Calculated properties

When Ni3Cu3Sn2 [Pm, #6] (ε_[100] = +1%, uniaxial) is calculated with DFT-PBEsol, the volume is 13.1 Å³/atom. When KBiHf2O6 [I-42m] is calculated with DFT (r2SCAN), the mean electron effective mass is 0.47 m_e. When SiO2 (silicon dioxide) [Ima2, #46] (under biaxial strain of +0.5% in the (001) plane) is calculated with revPBE+D3 (remark: doubtful: it relaxed to a cell whose proportions differ from the given one's by over 8%), the computed band gap is 6.23 eV. Experimentally, unstrained SiO2 (phase not stated) has a band gap of 9.0 eV (indirect). We ran DFT-PBE on rock-salt MgS [Fm-3m] (at 10 GPa) and found that its volume is 16.0 Å³/atom. When MgS (Fm-3m) at ambient pressure is measured, the volume is 17.61 Å³/atom (diffraction). We ran PET-OMat-S (machine-learned potential) on ordered Cd0.5Zn0.5S [P3m1, #156] (remark: without LO-TO splitting) and found that its highest zone-center phonon frequency is 309 cm-1. We ran DFT-PBE on Re2SSe3 [P3m1] (on the lattice of W2SSe3) and found that its computed band gap is 0.00 eV. We ran DFT-PBE on LaY3O6 [Pm, #6] and found that its density is 5.739 g/cm³, its mean distance to the nearest neighbour is 2.280 Å, its lattice constant a is 5.960 Å, its lattice constant b is 3.709 Å, its lattice constant c is 6.567 Å and its β of the conventional cell is 90.83 °. When Ba2OCl2 [Cmmm, #65] is calculated with DFT-PBE, the density is 4.117 g/cm³, the mean distance to the nearest neighbour is 2.880 Å, the lattice constant a is 5.259 Å, the lattice constant b is 14.97 Å, the lattice constant c is 3.705 Å and the mean distance from the Cl site to its 12 nearest neighbours is 3.515 Å.